{"formula": "Sr2RhCdN", "sg": "P4/mmm", "case": "under uniaxial strain of +2% in the [001] direction", "xc": "SevenNet-l3i5 (machine-learned potential)", "strain energy per atom [meV/atom]": 2.752, "uniaxial stress σ (positive in tension) [GPa]": 1.859}
{"formula": "SrMoO4", "sg": "I4/mcm", "xc": "r²SCAN", "mean atomic volume [Å³ per atom]": 15, "expt.": "SrMoO4 (I41/a): volume = 14.71 Å³/atom (diffraction)"}
{"formula": "Mn3Si", "sg": "Pm-3n", "case": "spins alternating (111) planes", "xc": "PBEsol", "magnetic moment per atom [μ_B/atom]": 0.0}
{"formula": "CaMg3La2Ir4", "sg": "C222", "xc": "MACE-MPA-0 (machine-learned potential)", "lowest zone-center optical phonon frequency (negative if imaginary) [1/cm]": 50.10}
{"formula": "NbSnPtTe6", "sg": "R3", "case": "(0001)-plane biaxial strain: +2%", "xc": "r2SCAN+rVV10", "out-of-plane strain ε⊥ for the (0001) orientation [%]": -2.372}
{"formula": "Ba2Fe3O5", "sg": "Cmmm", "xc": "PBEsol", "density ρ [g cm⁻³]": 5.983, "mean nearest-neighbour (NN) spacing [Å]": 2.060, "cell parameter a [Å]": 3.853, "length of lattice vector b [Å]": 19.05, "c lattice constant [Å]": 3.949, "average Fe-site bond length (4 nearest neighbors) [Å]": 1.908}
{"formula": "Mg3Y3RhCuZn", "sg": "P-62m", "xc": "GAM", "DOS near EF (about ±0.4 eV) [states/eV per atom]": 0.722}
{"formula": "PbH3Br", "sg": "Cmc21", "case": "P = 7.5 GPa", "xc": "rVV10", "mean atomic volume [Å³ per atom]": 15}
{"formula": "PbSi4C", "sg": "P3m1", "xc": "HSE06", "calculated VBM–CBM gap [eV]": 0.0}
{"formula": "GeSiO4", "sg": "Cmmm", "case": "lattice parameters set to SnSiO4 values", "xc": "MACE-MPA-0 (machine-learned potential)", "bulk modulus K [GPa]": 103}
{"formula": "WCrNi", "sg": "Imma", "xc": "PBEsol", "mean atomic volume [Å³ per atom]": 12}
{"formula": "SrCaCo4C4", "sg": "I422", "xc": "r²SCAN", "mean atomic volume [Å³ per atom]": 15}
{"formula": "La3Rh2CdGa2", "sg": "Amm2", "xc": "HSE06", "mean atomic volume [Å³ per atom]": 24}
{"formula": "TiAu2Al", "sg": "P4/mmm", "xc": "r²SCAN", "heat of formation [eV atom⁻¹]": -0.4}
{"formula": "Ta7Ni", "sg": "I4/mmm", "case": "P = 3 GPa", "xc": "EAM (force field)", "mean atomic volume [Å³ per atom]": 17}
{"formula": "Be2Sn2P3As", "sg": "C2", "xc": "rVV10", "reciprocal of the direction-averaged inverse hole effective mass [m0]": 0.197}
{"formula": "tetragonal BaTiO3", "xc": "PBEsol", "remark": "doubtful: two programs disagree under PBEsol", "median optical transition energy E_med [eV]": 6.141}
{"formula": "In2AsSb2P5", "sg": "I-4m2", "xc": "LDA", "DOS near EF (about ±0.2 eV) [states/eV per atom]": 0.347}
{"formula": "C11H12FIN4O3", "sg": "P1", "case": "at 0.5 GPa", "xc": "LDA", "reciprocal of the direction-averaged inverse hole effective mass [m0]": 2.208}
{"formula": "Sr2SnIrO6", "sg": "C2/m", "xc": "PBEsol", "heat of formation [eV atom⁻¹]": -2.0}
{"formula": "Rb2MoBr5I", "sg": "I4mm", "xc": "SevenNet-l3i5 (machine-learned potential)", "remark": "without LO-TO splitting", "maximum zone-center phonon frequency (no LO-TO splitting) [1/cm]": 215}
{"formula": "Sr2Co2CuO5", "sg": "Amm2", "xc": "r²SCAN", "density ρ [g cm⁻³]": 5.499, "mean nearest-neighbour (NN) spacing [Å]": 2.044, "cell parameter a [Å]": 3.495, "length of lattice vector b [Å]": 3.867, "c lattice constant [Å]": 19.51, "average Sr-site bond length (8 nearest neighbors) [Å]": 2.627}
{"formula": "K2TaAlO6", "sg": "Fm-3m", "case": "under uniaxial strain of -1.5% in the [001] direction", "xc": "r2SCAN+SOC", "mean atomic volume [Å³ per atom]": 12}
{"formula": "Ti4AlN3 MAX phase", "xc": "PBEsol", "mean atomic volume [Å³ per atom]": 11, "expt.": "volume = 11.33 Å³/atom (diffraction)"}
{"formula": "Al5NPAs3", "sg": "R3m", "xc": "optPBE-vdW", "heat of formation [eV atom⁻¹]": -0.5}
{"formula": "BaSnO3", "sg": "Pm-3m", "case": "P = 12 GPa", "xc": "r²SCAN", "calculated VBM–CBM gap [eV]": 2.4, "expt.": "BaSnO3 (perovskite, Pm-3m) at ambient pressure: band gap = 3.2 eV"}
{"formula": "CrAl", "sg": "Cmcm", "xc": "PBEsol", "density ρ [g cm⁻³]": 5.069, "mean nearest-neighbour (NN) spacing [Å]": 2.448, "cell parameter a [Å]": 2.549, "length of lattice vector b [Å]": 9.728, "c lattice constant [Å]": 4.173, "average Al-site bond length (2 nearest neighbors) [Å]": 2.484}
{"formula": "SrCuAsF", "sg": "P4/nmm", "xc": "r2SCAN+D3(BJ)-ATM", "mean atomic volume [Å³ per atom]": 18}
{"formula": "CuHg2InS4", "sg": "Cm", "case": "-3.6% biaxial strain in the (100) plane", "xc": "N12", "mean atomic volume [Å³ per atom]": 22}
{"formula": "TiCr5Ga2", "sg": "P-4m2", "case": "-1.5% uniaxial strain along [100]", "xc": "r²SCAN", "calculated VBM–CBM gap [eV]": 0.0}
{"formula": "beta′-TaRu", "xc": "r²SCAN", "DOS near EF (about ±0.2 eV) [states/eV per atom]": 0.915, "Fermi velocity averaged over the Fermi surface [10⁵ m/s]": 5.126}
{"formula": "Ta3Zr2Fe2", "sg": "C2/m", "case": "-2.4% biaxial strain in the (001) plane", "xc": "vdW-DF2", "DOS near EF (about ±0.2 eV) [states/eV per atom]": 0.810}